Computed values

## Ba2Au6Ge3 (P31m), neutral germanium on the gold site (4-fold site), 33-atom cell
DFT-PBEsol results
density of electronic states g(E) within roughly 0.4 eV on either side of the Fermi level: 0.397 states/eV per atom

## Ca2LaCu(110) slab (P4mm), 5.1 Å film
HISS+SOC results
workfunction: 2.8 eV

## SrAgTeBr (P4/nmm)
DFT-PBEsol results
calculated electronic band gap: 1.2 eV

## manganese tetraboride (MnB4), (010)-oriented film, about 11 Å thick, with C for the outermost B
DFT-PBEsol results
spin polarisation in the vicinity of the Fermi level: 0.58 %
maximum site-projected spin moment: 0.851 μ_B

## YSc2In2N5 (R3m)
DFT (r2SCAN) results
cell length a: 3.310 Å
unit cell dimension c: 39.74 Å

## LaAsS(010) slab (Pnma), 5.9 Å film
DFT (r2SCAN) results
surface energy per unit area: 1.3 J/m²

## Ca3PCl3 perovskite
LC-ωPBE results
mean atomic volume: 26 A^3/atom
lab value: volume = 26.22 Å³/atom (diffraction)

## indium monotelluride (InTe) (Fm-3m), silver replacing indium, 1 in 16
DFT-PBEsol results
ΔE_sub: 0.2 eV